DFT results

We ran DFT (r2SCAN) on MnTcF₆ in #225 (spins antiparallel between neighbouring (111) planes) and found that its magnetic moment is 0.00 μB per atom.
We ran DFT (PBEsol) on ScP in P-6m2 and found that its average volume per atom is 18.9 Å3/atom. As measured, ScP (Fm-3m) has a volume of 18.74 Å³/atom (diffraction).
We ran DFT (PBEsol) on α-cristobalite GeO2 in P41212 (+2.4% biaxial strain in the (100) plane, other dimensions held) and found that its electron effective mass is 0.46 m_0.
We ran DFT-LDA on C₁₈Cl₁₂ in #15 and found that its harmonic mean of the directional hole effective masses is 5.200 m_0.
When CaSc₂FeSe₆ in #148 is calculated with sX-LDA, the magnetic moment is 0.55 μB per atom.
We ran hybrid DFT (HSE06) on zircon (ZrSiO₄) (under biaxial strain of +1% in the (110) plane) and found that its calculated minimum direct band gap is 6.769 eV, its elastic strain energy is 2.118 meV per atom and its average in-plane stress (σxx + σyy)/2 (tensile > 0) is 3.328 GPa.
We ran HSEsol on Sr₂LuAsO₆ in #12 and found that its calculated energy gap is 5.40 eV.
When Ca₂MgZnN in #123 is calculated with DFT (PBEsol), the average volume per atom is 20.0 Å3/atom.
When vanadium tetraphosphide in #15 (ε_biax = +1.5% in the (100) plane, all other strains zero) is calculated with DFT (r2SCAN), the average nearest-neighbor distance ⟨dNN⟩ is 2.244 Å, the distance from vanadium to the closest atom in its first coordination shell is 2.359 Å and the first-shell V bond distance (max.) is 2.448 Å.
When Cu12Ga3Ge in Fmm2 (-0.5% biaxial strain in the (100) plane) is calculated with DFT (r2SCAN), the first-shell Ga bond distance (max.) is 2.613 Å and the out-of-plane strain normal to (100) is 0.350 %.
When LaPtGe2 in Cmcm is calculated with SevenNet-0 (machine-learned potential), the E_form is -0.96 eV/atom.
We ran PET-OMat-S (machine-learned potential) on ordered HgSe₀.₈Te₀.₂ in #71 and found that its E_form is -0.03 eV/atom.
We ran WC on CsCl-type cobalt monosilicide in #221 (spins antiparallel between neighbouring (111) planes) and found that its magnetic moment is 0.00 μB per atom.
We ran DFT (PBEsol) on Cu₂PtAl₃ in #123 and found that its E_form is -0.45 eV/atom.
When CuAlF₆ in #147 (under biaxial strain of -1.6% in the (0001) plane) is calculated with DFT (PBEsol) (remark: doubtful), the cell length a is 4.816 Å, the c-axis lattice parameter is 13.00 Å, the calculated density is 3.903 g/cm^3, the average nearest-neighbor distance ⟨dNN⟩ is 1.847 Å, the distance from copper to the closest atom in its first coordination shell is 1.890 Å and the first-shell Cu bond distance (max.) is 1.907 Å.
When ordered Rb₀.₂₅Li₀.₇₅AlH in #6 is calculated with WC, the calculated energy gap is 0.15 eV.
We ran GW (G0W0 from PBEsol) on corundum-type indium oxide and found that its calculated energy gap is 2.32 eV. In the lab, it shows an optical gap of 3.7 eV (corundum (α)).
We ran DFT (PBEsol) on BaSrIr2Rh4In8 in P2/m and found that its E_form is -0.31 eV/atom.
We ran HSE06+D3 on TeAsI in #11 (under biaxial strain of -1.2% in the (100) plane) and found that its calculated energy gap is 1.30 eV.
When La₄RhAu₂In in #166 is calculated with DFT (r2SCAN) (remark: doubtful: two programs disagree under PBEsol), the distance from lanthanum to the closest atom in its first coordination shell is 2.872 Å.
When TiCoNi2 in P4/mmm (+2% biaxial strain in the (001) plane) is calculated with DFT (PBEsol), the density of electronic states g(E) within roughly 0.2 eV on either side of the Fermi level is 0.877 states/eV per atom, the avg. Fermi velocity vF is 1.920 10⁵ m/s, the spin polarization near the Fermi level is -57.33 %, the maximum site-projected spin moment is 0.588 μ_B, the magnetocrystalline anisotropy energy (positive for an easy axis) is -0.011 meV per atom and the magnetocrystalline anisotropy constant K (K > 0 for an easy axis) is -0.153 MJ/m³.
We ran OFR2 on AlSe₂ in #194 (remark: doubtful) and found that its density of electronic states g(E) within roughly 0.2 eV on either side of the Fermi level is 0.359 states/eV per atom.
We ran HSEsol on ordered Mg₀.₅Zn₀.₅S in #156 and found that its calculated energy gap is 3.59 eV.
When Hg₅Mg₂S₇ in #166 is calculated with DFT (r2SCAN) (remark: doubtful), the density of electronic states g(E) within roughly 0.4 eV on either side of the Fermi level is 0.309 states/eV per atom.
We ran TM on TiSHCl in #160 (under biaxial strain of +0.8% in the (0001) plane) and found that its electron effective mass is 1.79 m_0.
We ran PET-OMat-S (machine-learned potential) on LaAu₂PdGa₂ in #164 and found that its bulk modulus B is 89 GPa.
When Cu₃AlGa₂Te₆ in #8 (ordered, space group Cm, 33% unlike pairs) is calculated with hybrid DFT (HSE06) (remark: doubtful: it includes the strain energy of another functional's geometry), the total energy with respect to the P31m-ordered phase is 15.05 meV per atom.
When Zr₂NbSi₂ in #127 (-1.2% uniaxial strain parallel to [110]) is calculated with DFT (r2SCAN), the average volume per atom is 17.6 Å3/atom.
When C₂I₄O₂Pt₂ in #15 is calculated with rVV10 (remark: doubtful), the electron effective mass is 1.97 m_0.
When RhCo₂Ir₂Al₅ in #123 (with the lattice vectors of RhCo₂Ni₂Al₅) is calculated with MACE-MPA-0 (machine-learned potential), the G_Hill is 144.7 GPa, the VRH Young's modulus is 373.4 GPa, the C11 is 474.8 GPa, the C12 is 207.9 GPa, the C13 is 216.3 GPa and the C33 is 448.5 GPa.
When layered lithium niobite (-3% uniaxial strain parallel to [1-100]) is calculated with DFT (PBEsol), the electron effective mass is 1.32 m_0.
When calcium fluoride in #225 is calculated with hybrid DFT (HSE06), the electron effective mass is 0.55 m_0.